Calculated properties

According to CHGNet 0.3.0 (machine-learned potential), BaSn5 (P6/mmm) has an average volume per atom of 32.7 Å³/atom. At the DFT-PBEsol level, PdNiGe2 (Pmn2_1) (+2.4% uniaxial strain along [010]) shows an average volume per atom of 14.6 Å³/atom. At the MACE-MPA-0+D3(BJ) (machine-learned potential) level, ZrGeO4 (I-4m2) (+4.5% biaxial strain in the (110) plane, other dimensions held) shows a strain energy Es of 53.93 meV/atom and an average of the two in-plane principal stresses (tension taken as positive) of 13.75 GPa. According to DFT (LDA), Cu (Fm-3m) has a K0 of 201 GPa. Experiment gives it a bulk modulus of 138 GPa (fcc). According to PET-OMAD-S+D3(BJ) (machine-learned potential), Al2PAs (P3m1) has a K0 of 83 GPa. At the GW (G0W0 from LDA) level, Al3P2As (P3m1) (+4.5% shear strain between [1-100] and [11-20]) shows a calculated energy band gap of 1.49 eV. At the rVV10 level, PbBr2 (R-3m) shows a lowest ω_opt(Γ) (< 0 if imaginary) of 67.58 cm⁻¹. At the PET-OMat-S (machine-learned potential) level, TaAs (F-43m) shows a relative total energy (I41md phase taken as zero) of 1058 meV/atom. At the LAK level, half-Heusler TiCoSb (F-43m) (-3% biaxial strain in the (111) plane, other dimensions held) shows a strain energy Es of 36.37 meV/atom and an average of the two in-plane principal stresses (tension taken as positive) of -11.89 GPa. At the DFT-PBEsol level, MgZn3S4 (P3m1) (-3.6% uniaxial strain along [0001]) shows a calculated energy band gap of 2.27 eV. As measured, Zn0.75Mg0.25S (alloy, P63mc) has a band gap of 3.95 eV (film, 300 K, optical transmission). At the PET-OMat-S (machine-learned potential) level, SnSi6C7 (R3m) (+1.5% uniaxial strain along [1-100]) shows an average volume per atom of 11.4 Å³/atom. At the DFT-HSE06 level, Ca2ZrTiO6 (P4/mmm) shows a calculated smallest direct gap of 3.566 eV. According to revTPSS, Ru4GeSi3 (R3) (remark: doubtful: the gap is so narrow that the bands may be inverted) has an average electron effective mass of 1.05 m₀. According to DFT-r2SCAN, TiSnO4 (P2_1) has a calculated energy band gap of 3.29 eV. At the DFT-PBE level, NbMoN2 (P-3m1) (+2.4% biaxial strain in the (10-10) plane, other dimensions held) shows a mean nearest-neighbour (NN) spacing of 2.230 Å, a shortest center-to-vertex distance in the Mo coordination polyhedron of 2.220 Å and a first-shell Mo bond distance (max.) of 2.229 Å. According to DFT-PBE, Mg2ZnO3 (P-3m1) (+1.6% uniaxial strain along [1-100], other dimensions held) has an average electron effective mass of 0.29 m₀. At the MACE-MPA-0 (machine-learned potential) level, Rb4VS4 (P-43m) (+2% biaxial strain in the (110) plane, other dimensions held) shows a strain energy Es of 1.388 meV/atom and an average of the two in-plane principal stresses (tension taken as positive) of 0.323 GPa. At the DFT-r2SCAN level, ilmenite NiTiO3 (R-3) shows a maximum site-projected spin moment of 1.647 μ_B. Experiment gives it an ordered moment of 2.2 μB (trigonal, for Ni, 4.2 K). At the DFT-PBE level, orthorhombic MnP (Pnma) (+1.5% uniaxial strain along [010]) shows a magnetic moment per atom of 0.71 μ_B/atom. Experiment gives unstrained MnP (Pnma) a saturation moment per atom of 0.6 μB. According to DFT-PBE, HfZrVTe6 (P3m1) (+4.5% uniaxial strain along [1-100]) has an electronic DOS in a window of about ±0.2 eV centered on the Fermi energy of 0.468 states/eV per atom, a DOS spin polarization near EF of 39.67 % and a maximum site-projected spin moment of 2.010 μ_B. At the rigid-ion Morse (force field) level, monoclinic Li2ZrO3 (C2/c) (+1% biaxial strain in the (001) plane) shows a strain energy Es of 1.259 meV/atom and an average of the two in-plane principal stresses (tension taken as positive) of 1.944 GPa. According to DFT-r2SCAN, Mo (Im-3m) has an electronic DOS in a window of about ±0.2 eV centered on the Fermi energy of 0.567 states/eV per atom, an average electron speed at the Fermi level of 8.382 10⁵ m/s, a GH of 125.7 GPa, a Hill Young's modulus EH of 326.9 GPa, a second-order elastic constant C11 of 491.8 GPa and a second-order elastic constant C12 of 163.1 GPa. Experiment gives it a shear modulus of 126 GPa (bcc), a Young's modulus of 320 GPa (bcc, 293 K), a C11 of 460 GPa (bcc) and a C12 of 176 GPa (bcc, single crystal, 298 K). At the PBE+U level, V2Ru2O7 (Fd-3m) shows a lattice parameter a of 9.754 Å. At the DFT-r2SCAN level, AgTlCrO3 (Pnma) shows a maximum site-projected spin moment of 2.700 μ_B.